DFT results

With PBE+D3, we obtain for the (11-20) ZnMg2O3 surface in P-3m1 (t_film = 4.5 Å) an ionisation energy of 4.2 eV.

With GGA-PBE, we obtain for a neutral O interstitial in Hf2Ge in I4/mcm (24-atom cell, Hf-rich) (remark: doubtful: it includes the strain energy of another functional's geometry) a formation energy of -3.9 eV.

With GGA-PBEsol, we obtain for VNbO4 in Pmma an average volume per atom of 18 A^3/atom.

Calculations on a Cd_Ga center in Al3GaO6 in R-3 (1/4 substitution) with GGA-PBE yield a calculated largest spacing between adjacent energy levels near the Fermi level of 3.762 eV and a calculated highest occupied to lowest unoccupied eigenvalue gap of 0.000 eV. In the lab, Al3GaO6 (alloy, R-3c) shows a band gap of 7.88 eV (film, XPS energy-loss onset).